r2SCAN+U gives TaV2O6 in P41 a formation energy of -2.79 eV per atom.
DFT-r2SCAN gives Co₆C₉Te₈ in P-3m1 a formation energy of -0.01 eV per atom.
r2SCAN+rVV10 predicts that ZrS3 in P21/m has a formation energy of -1.44 eV per atom. As measured, it has a formation enthalpy of -619.8 kJ/mol (powder, assessed value from Chemical Thermodynamics of Zirconium).
r2SCAN+rVV10 gives Cs₂ZnBr₄ in Pnma a formation energy of -1.68 eV per atom.
DFT-r2SCAN gives Cs₂NaAs₃O₉ in P2₁/c a formation energy of -1.64 eV per atom.
DFT-r2SCAN gives BaSr₂BiF₄ in P4mm a formation energy of -3.44 eV per atom.
DFT-r2SCAN gives BeBO3 in P21/c a formation energy of -2.29 eV per atom.
DFT-r2SCAN gives Ba₆Hf₅TiO₁₈ in C2/m a formation energy of -3.61 eV per atom.